First-principles data

Zr3N2 [R-3c]
functional: DFT-PBE
average volume per atom: 14.5 Å3/atom

L12 Pt3Mn [Pm-3m]
functional: DFT-r2SCAN
average volume per atom: 14.9 Å3/atom
experimental value: volume 14.80 Å³/atom (diffraction)

Zn5S3Se2 [R3m]
functional: DFT-PBEsol
average volume per atom: 20.4 Å3/atom

CdHg2SeTe2 [P3m1]
functional: Stillinger-Weber (force field)
average volume per atom: 31.7 Å3/atom

fluorite-type MgF2
functional: PBE+D3
average volume per atom: 10.5 Å3/atom
experimental value: MgF2 (P42/mnm): volume 10.73 Å³/atom (diffraction)

KNaSe [F-43m]
functional: DFT-PBE
average volume per atom: 32.9 Å3/atom
experimental value: KNaSe (Pnma): volume 28.00 Å³/atom (diffraction)

Y3NbO7 [Cmcm]
functional: DFT-PBE
average volume per atom: 13.4 Å3/atom

Li4AsP3Se8 [Cm]
functional: PET-OMat-S (machine-learned potential)
average volume per atom: 21.9 Å3/atom

Mo2Au [P-3m1]
functional: DFT-PBE
average volume per atom: 16.5 Å3/atom

MgZn2O3 [Imm2]
functional: DFT-PBE
average volume per atom: 12.3 Å3/atom

SnPbSe2 [P4/mmm]
functional: DFT-PBE
average volume per atom: 28.9 Å3/atom

Fe2Co3MnNi2 [Pmmm]
functional: MACE-MPA-0 (machine-learned potential)
average volume per atom: 11.4 Å3/atom